Computed values

[PBEsol] ScInBiO₂ (space group I4mm, #107), biaxially strained by -1.2% in the (001) plane: density of electronic states g(E) within roughly 0.2 eV on either side of the Fermi level = 0.214 states/eV per atom, total energy per atom referenced to zero strain = 3.151 meV per atom, average in-plane stress (tensile positive) = -2.416 GPa
[PBEsol] Mo₂VRh (space group P4/mmm, #123), lattice fixed to that of Ta₂VRh: theoretical E_g = 0.00 eV
[BEEF-vdW] monoclinic Pt₃Si: theoretical E_g = 0.00 eV
[HSE06+BSE] KLuRuH₆ (space group F4̄3m, #216) (remark: doubtful): lowest direct exciton binding energy = 0.882 eV, energy of the first bright exciton = 3.287 eV, index of refraction n at a wavelength of 589 nm accounting for electron-hole attraction = 2.396
[r2SCAN] PdNiSi₄ (space group R3̄m, #166): formation enthalpy = -0.22 eV atom⁻¹
[HSE06] AlGaN₂ (space group P4/nmm, #129), superlattice period 2 + 2: theoretical E_g = 3.39 eV
[r2SCAN] Zn₃Al₂S₅Se (space group R3, #146), biaxially strained by -1% in the (0001) plane: lowest optical phonon frequency at Γ (imaginary shown as negative) = 78.78 cm-1, average ε_∞ = 5.107, direction-averaged n(0) = 2.260, signed birefringence (n_ε − n_ω) = 0.024
[PBEsol] Hf₂TiCN₂ (space group I4/mmm, #139): phonon-limited in-plane resistivity ρ_ab at 300 K = 10.14 uOhm cm, phonon-limited resistivity along the c axis at 300 K = 27.46 uOhm cm, total EPC strength λ = 0.419, 300 K electron mean free path = 8.174 nm
[EAM (force field)] tungsten (W), uniaxial strain ε = -0.5% along [111]: V/N = 15.4 Å^3/atom [lab value: unstrained W (Im-3m): volume = 15.85 Å³/atom (298 K, diffraction)]
[HSE06] EuMg₆In₂ (space group P4/mmm, #123): C44 = 26.31 GPa, maximum spin magnetic moment on a single atom = 7.032 μB, VRH Poisson's ratio = 0.275, longitudinal acoustic velocity (polycrystalline average) = 4.077 km/s, isotropic aggregate V_S = 2.271 km/s, Debye characteristic temperature from elastic data = 254.8 K
[r2SCAN] Ba₂Fe₂Rh₂SbAs₃ (space group C2, #5): lowest optical phonon frequency at Γ (imaginary shown as negative) = 69.74 cm-1
[r2SCAN] magnesium sulfate (MgSO₄) (space group Cmcm, #63): formation enthalpy = -2.10 eV atom⁻¹ [lab value: formation enthalpy = -1284.9 kJ/mol (298 K)]
[SevenNet-0 (machine-learned potential)] NaIn3Sb2Te2 (space group P-4m2): lowest optical phonon frequency at Γ (imaginary shown as negative) = 30.71 cm-1
[optB88-vdW] tungstenite (tungsten disulfide) (space group P6₃/mmc, #194), uniaxial strain ε = +1% along [112̄0]: V/N = 18.5 Å^3/atom [lab value: unstrained WS2 (P63/mmc): volume = 17.68 Å³/atom (diffraction)]
[optB88-vdW] ScRhPt₂ (space group P4/mmm, #123): V/N = 15.8 Å^3/atom
[BLYP] TiNiCuAl (space group F-43m): V/N = 13.7 Å^3/atom
[PBEsol] SnGe₅C₂ (space group R3m, #160), biaxially strained by +0.75% in the (0001) plane: theoretical E_g = 0.00 eV
[HSE06] K₄Pb₂Bi₃Sb (space group Cm, #8): formation enthalpy = -0.25 eV atom⁻¹
[LAK] alpha-tin (space group Fd3̄m, #227): theoretical E_g = 0.00 eV [lab value: band gap = 0.0 eV (α, 0 K)]
[PBEsol] Zr3Ta6BC2 (space group C2/m): V/N = 16.1 Å^3/atom
[PBEsol] HfZrVN₃ (space group P3m1, #156) (remark: not the ground state; doubtful): V/N = 10.6 Å^3/atom
[PBEsol] BAl2N3 (space group Cc), -1% biaxial strain in the (100) plane (remark: without LO-TO splitting): highest Γ-point phonon frequency = 870 cm-1
[AM05] RhPt₃ (space group Pm3̄m, #221): theoretical E_g = 0.00 eV
[HISS] MgLa₂Zn (space group Fm3̄m, #225) (remark: without LO-TO splitting): highest Γ-point phonon frequency = 204 cm-1
[optB88-vdW] Fe₂CoPtNi₂ (space group P4mm, #99), biaxially strained by -1.6% in the (110) plane: net spin moment = 1.42 Bohr magnetons per atom
[MACE-MPA-0 (machine-learned potential)] L12 TaCo₃ (space group Pm3̄m, #221): V/N = 12.2 Å^3/atom [lab value: volume = 12.36 Å³/atom (diffraction)]
[rSCAN] Ca₂IrB (space group R3m, #160): V/N = 22.6 Å^3/atom
[AM05] Sr₂Zn₃CdO₆ (space group C2, #5): electron effective mass m* = 0.25 mₑ
[r2SCAN+SOC] PbFBr (space group P4/nmm, #129): theoretical smallest valence-to-conduction band gap at the same k-point = 2.654 eV
[LDA] AgCuZnGeS4 (space group I-4): lowest optical phonon frequency at Γ (imaginary shown as negative) = 61.98 cm-1
[SevenNet-0 (machine-learned potential)] Ga7AlN5As3 (space group P3m1), -4.5% biaxial strain in the (0001) plane, other dimensions held: total energy per atom referenced to zero strain = 30.64 meV per atom, average in-plane stress (tensile positive) = -7.467 GPa
[PBEsol+D3(BJ)] NaClF6 (space group R-3): directional harmonic mean hole mass ⟨1/m_h*⟩⁻¹ = 1.749 mₑ, polycrystalline shear modulus in the Voigt-Reuss-Hill approximation = 5.65 GPa, Hill Young's modulus E_H = 15.61 GPa, C11 = 23.15 GPa, C12 = 16.98 GPa